First-principles data

With r²SCAN, we obtain for TiPtGe [P4/nmm, tetragonal] a volume of 18.5 Å³ per atom. With GGA-PBEsol, we obtain for Ti<sub>5</sub>Sn<sub>3</sub> [P6<sub>3</sub>/mcm, hexagonal] a volume of 18.5 Å³ per atom. Measurements on it find a volume of 19.13 Å³/atom (diffraction). With r²SCAN, we obtain for CrPd9Ag2 [P4/mmm] (spins ferromagnetic) a volume of 15.3 Å³ per atom. With GGA-PBEsol, we obtain for Cs<sub>2</sub>H<sub>2</sub>SSe [P-1, triclinic] (at 1.5 GPa) a volume of 24.7 Å³ per atom. Calculations on GeSn<sub>3</sub> [Pmmn, orthorhombic] with GGA-PBEsol yield a volume of 31.5 Å³ per atom. With MEAM (force field), we obtain for MnCoNi2 [Pmmm] (+1.5% biaxial strain in the (001) plane) a volume of 11.5 Å³ per atom. Calculations on RuS<sub>2</sub> (ruthenium disulfide) [P4<sub>2</sub>/mnm, tetragonal] with LAK yield a volume of 18.1 Å³ per atom. In the lab, RuS2 (Pa-3) shows a volume of 14.72 Å³/atom (diffraction). Calculations on Ba3SrIr2O9 [P-3m1] with GGA-PBEsol yield a volume of 15.5 Å³ per atom. With GGA-PBEsol, we obtain for CeS<sub>2</sub> (cerium disulfide) [P4/nmm, tetragonal] a volume of 20.1 Å³ per atom. When CeS2 (Pnma) is measured, the volume is 22.42 Å³/atom (diffraction). With GGA-PBEsol, we obtain for Bi<sub>3</sub>Se<sub>3</sub>O [P6<sub>3</sub>/m, hexagonal] a volume of 27.7 Å³ per atom. Calculations on MnFe<sub>2</sub>PdNi<sub>2</sub> [Pmmm, orthorhombic] (at 4.5 GPa) with PET-OMat-S (machine-learned potential) yield a volume of 11.4 Å³ per atom. With r²SCAN, we obtain for LaNiAs<sub>2</sub> [P4/nmm, tetragonal] (-1% biaxial strain in the (001) plane) a volume of 20.3 Å³ per atom. With r²SCAN, we obtain for HfSi<sub>6</sub>C<sub>3</sub>Ge<sub>4</sub> [R3m, rhombohedral] a volume of 17.0 Å³ per atom. With rVV10, we obtain for C<sub>10</sub>H<sub>4</sub>N<sub>4</sub>S<sub>4</sub> [P2<sub>1</sub>/c, monoclinic] (at 6 GPa) a volume of 10.5 Å³ per atom. In the lab, C10H4N4S4 (P21/c) at ambient pressure shows a volume of 13.06 Å³/atom (291 K, diffraction). With r2SCAN+rVV10, we obtain for C<sub>5</sub>FeO<sub>5</sub> [C2/c, monoclinic] (at 6 GPa) a volume of 11.8 Å³ per atom. Experimentally, C5FeO5 (C2/c) at ambient pressure has a volume of 16.01 Å³/atom (diffraction). Calculations on RhAg<sub>3</sub>Pd<sub>2</sub> [P4/mmm, tetragonal] with MACE-MPA-0 (machine-learned potential) yield a volume of 16.4 Å³ per atom. Calculations on wolframite indium tantalate (-3% uniaxial strain along [100]) with GGA-PBEsol yield a volume of 12.0 Å³ per atom. As measured, unstrained InTaO4 (P2/c) has a volume of 11.98 Å³/atom (diffraction). With LDA, we obtain for AgAu<sub>3</sub>In [C2/c, monoclinic] a volume of 17.3 Å³ per atom. With GGA-PBEsol, we obtain for Co<sub>2</sub>AgCu [P4mm, tetragonal] a volume of 12.3 Å³ per atom. Calculations on WMo [Fd-3m] with GGA-PBEsol yield a volume of 15.5 Å³ per atom. With vdW-DF3-opt2, we obtain for Li<sub>2</sub>HfF<sub>6</sub> (lithium hexafluorohafnate) [P-31m, trigonal] (at 6 GPa) a volume of 10.2 Å³ per atom. In the lab, Li2HfF6 (P-31m) at ambient pressure shows a volume of 11.06 Å³/atom (293 K, diffraction). With MEAM (force field), we obtain for bcc chromium (+0.5% biaxial strain in the (001) plane) a volume of 12.0 Å³ per atom. Experiment gives unstrained Cr (Im-3m) a volume of 11.99 Å³/atom (diffraction). Calculations on CrRh [R-3m] with MACE-MPA-0 (machine-learned potential) (remark: not the ground state) yield a volume of 13.2 Å³ per atom. Calculations on C<sub>7</sub>H<sub>4</sub>Br<sub>2</sub>O [P2<sub>1</sub>/m, monoclinic] (-1.5% biaxial strain in the (010) plane) with r2SCAN+D3(BJ) yield a volume of 12.4 Å³ per atom. Experiment gives unstrained C7H4Br2O (P21/m) a volume of 12.96 Å³/atom (123 K, diffraction).